Simulation summary

cobalt zirconium bromide (Co2Zr25Br48) (space group R3m, No. 160) was studied in r2SCAN+rVV10, where its cell volume per atom equals 24.7 Å^3/atom.
Within r2SCAN meta-GGA, gallium aluminum phosphide (Ga2AlP3) (space group P3m1, No. 156) is found to have a cell volume per atom of 20.4 Å^3/atom.
Ga37As34 (space group P3m1) was studied in r2SCAN+rVV10, where its cell volume per atom equals 22.7 Å^3/atom.
BeGa2SiAs4 (space group I-4, No. 82) was studied in HSE06 hybrid DFT, where its cell volume per atom equals 20.8 Å^3/atom.
Within r2SCAN+rVV10, hafnium beryllium lead telluride (Hf2Be2PbTe2) (space group Cmmm, No. 65) is found to have a cell volume per atom of 20.4 Å^3/atom.
Within r2SCAN+rVV10, Na2GeO3 (space group Cmc2_1, No. 36) is found to have a cell volume per atom of 13.6 Å^3/atom. Experimentally, Na2GeO3 (Cmc21) has a volume of 13.83 Å³/atom (diffraction).
Within r2SCAN meta-GGA, perovskite BiRhO3 is found to have a cell volume per atom of 12.2 Å^3/atom.
Li2TaNbO4 (space group P-6m2) was studied in r2SCAN meta-GGA, where its cell volume per atom equals 9.5 Å^3/atom.
TaMo5HTe8 (space group P-1) was studied in r2SCAN meta-GGA, where its cell volume per atom equals 25.0 Å^3/atom.
Within HSEsol, In18GeSb6S35 (space group Pm, No. 6) is found to have a cell volume per atom of 23.2 Å^3/atom.
Within r2SCAN meta-GGA, Al2Ge2O7 (space group C2/c, No. 15) is found to have a cell volume per atom of 11.5 Å^3/atom. As measured, Al2Ge2O7 (C2/c) has a volume of 11.39 Å³/atom (diffraction).
magnesium mercury oxide (MgHgO2) (space group R-3m, No. 166) was studied in HSEsol, where its cell volume per atom equals 13.0 Å^3/atom.
half-Heusler ZrPdGe was studied in r2SCAN+rVV10, where its cell volume per atom equals 19.1 Å^3/atom.
AgSbS2 (space group Pnma, No. 62) was studied in r2SCAN+rVV10, where its cell volume per atom equals 25.0 Å^3/atom. In the lab, AgSbS2 (C2/c) shows a volume of 23.17 Å³/atom (diffraction).
lanthanum tantalum oxide (LaTa4O12) (space group Im-3m, No. 229) was studied in r2SCAN meta-GGA, where its cell volume per atom equals 14.4 Å^3/atom.
Within r2SCAN+rVV10, Pb6Y2HfSn2Te13 (space group P-1, No. 2) is found to have a cell volume per atom of 34.4 Å^3/atom.
CuSbF6 (space group Ia-3) was studied in r2SCAN meta-GGA, where its cell volume per atom equals 12.5 Å^3/atom.
Within r2SCAN+rVV10, magnesium zinc oxide (Mg2ZnO3) (space group P2_1/m, No. 11) is found to have a cell volume per atom of 9.4 Å^3/atom.
Within optB86b-vdW, ScIn4O5(OH)Cl4 (space group P21/m) is found to have a cell volume per atom of 17.6 Å^3/atom.
tantalum indium carbide (Ta3In2C2) (space group R-3m, No. 166) was studied in r2SCAN meta-GGA, where its cell volume per atom equals 15.4 Å^3/atom.
Within r2SCAN+rVV10, silver magnesium gallium selenide (AgMg2GaSe4) (space group I-42m, No. 121) is found to have a cell volume per atom of 25.3 Å^3/atom.
LaSi (space group Cmcm) was studied in r2SCAN meta-GGA, where its cell volume per atom equals 25.9 Å^3/atom. When LaSi (Pnma) is measured, the volume is 25.16 Å³/atom (diffraction).
ZnZrN2 (space group Pna21) (no spin) was studied in HSE06 hybrid DFT, where its cell volume per atom equals 13.6 Å^3/atom.
intermetallic Li2Ru4Ga3 (space group I4/mmm, No. 139) was studied in r2SCAN+rVV10, where its cell volume per atom equals 13.7 Å^3/atom.